Simulation summary

Cr2Se2ClI [Pmm2] (+3% biaxial strain in the (001) plane) was studied in r²SCAN, where its largest spin moment on one atom equals 3.199 μB.

Within LDA, Mn2GeCl6 [P-31m] is found to have a calculated band gap of 1.4 eV.

SnHfZrSe$_6$ [P3m1] was studied in rev-vdW-DF2, where its density equals 6.237 g/cm³, its mean distance to the nearest neighbour equals 2.703 Å, its lattice constant a equals 3.785 Å, its lattice constant c equals 18.50 Å and its mean distance from the Hf site to its 6 nearest neighbours equals 2.685 Å.

Experiment gives BaTiO3 (P4mm) a volume of 12.86 Å³/atom (diffraction). Within r2SCAN+D3(BJ)-ATM, tetragonal BaTiO3 [P4mm] is found to have a volume of 13 Å³ per atom.